First-principles data

| Crystal | Symmetry | Case | Method | Cell volume per atom [Å3/atom] | measured |
|---|---|---|---|---|---|
| monoclinic SrCaN4 | C2, no. 5 | - | HSE06 | 14.2 | - |
| monoclinic BaAs2Cl8 | C2/m, no. 12 | - | HSE06+D3 | 29.9 | - |
| CaCu5-type LaCo5 | P6/mmm, no. 191 | - | PBEsol | 13.7 | volume = 14.96 Å³/atom (diffraction) |
| CsLuCdTe3 | Cmcm | - | optB88-vdW | 37.3 | volume = 36.40 Å³/atom (293 K, diffraction) |
| B5PAs3Sb | R3m | +1% biaxial strain in the (10-10) plane | r²SCAN | 14.4 | - |
| orthorhombic Ti2Mo5Co | Pmmm, no. 47 | - | EAM (force field) | 15.7 | - |
| monoclinic Cd2Hg4S3Se3 | Cm, no. 8 | -2.4% biaxial strain in the (100) plane | WC | 26.9 | - |
| orthorhombic W3ZrS6Te2 | Imm2, no. 44 | -2% uniaxial strain along [001] | r²SCAN+D3(BJ) | 20.7 | - |